BaMnCoP2 (space group P4/nmm, no. 129) by r2SCAN -> volume 19.5 Å³/atom
BiHfTaS6 (space group R3, no. 146) by r2SCAN+rVV10 -> volume 23.1 Å³/atom
BaGeN2 (space group I-42d) by r2SCAN -> volume 15.8 Å³/atom
Li2ZrS3 (space group C2/m) by PBE -> volume 18.2 Å³/atom
Li2SrCaP2 (space group P-3m1, no. 164) by r2SCAN -> volume 20.6 Å³/atom
PrMg5Pt3 (space group Amm2) by r2SCAN -> volume 19.9 Å³/atom
TlLaF6 (space group C2, no. 5) by PBEsol -> volume 12.9 Å³/atom
Mn2CrF6 (space group P-1, no. 2) by r2SCAN+rVV10 -> volume 12.8 Å³/atom
Tl3GaF6 (space group C2/m, no. 12) by r2SCAN+rVV10 -> volume 17.1 Å³/atom
Na2MgZnP2 (space group P-4m2, no. 115) by HSEsol -> volume 19.5 Å³/atom
Pb2Ni3O8 (space group C2/m, no. 12) by r2SCAN+U -> volume 13.2 Å³/atom
YRe2B6 (space group Immm, no. 71) by PBE -> volume 10.1 Å³/atom
ScTi2CuB5 (space group Cmcm) by r2SCAN -> volume 9.8 Å³/atom
CaNiGe (space group Pnma, no. 62), spin-unpolarized by r2SCAN -> volume 17.8 Å³/atom
GdCu2Si2 (space group I4/mmm, no. 139) by r2SCAN -> volume 15.8 Å³/atom [measured: volume 15.37 Å³/atom (diffraction)]
β-KSbP2Se6 (space group P2_1, no. 4) by PBE -> volume 30.0 Å³/atom [measured: volume 27.52 Å³/atom (diffraction)]
copper gallium sulfide (space group Pna2_1, no. 33) by PBE -> volume 19.2 Å³/atom [measured: CuGaS2 (I-42d): volume 18.75 Å³/atom (diffraction)]
CsAg2TeCl (space group I4mm, no. 107) by r2SCAN -> volume 31.6 Å³/atom
RbAgSe2 (space group P4/mbm) by HSEsol -> volume 29.2 Å³/atom
CoFe3O6 (space group Cm) by HSE06 -> volume 10.9 Å³/atom
uranium trioxide (space group P2/m, no. 10) by r2SCAN -> volume 18.5 Å³/atom [measured: UO3 (Pm-3m): volume 18.06 Å³/atom (diffraction)]
K2TiAs2 (space group Ibam, no. 72) by PBE -> volume 32.1 Å³/atom
chalcopyrite zinc silicon arsenide by r2SCAN -> volume 21.5 Å³/atom
orthorhombic Sr2Si (space group Pnma) by r2SCAN+rVV10 -> volume 32.9 Å³/atom [measured: volume 33.35 Å³/atom (diffraction)]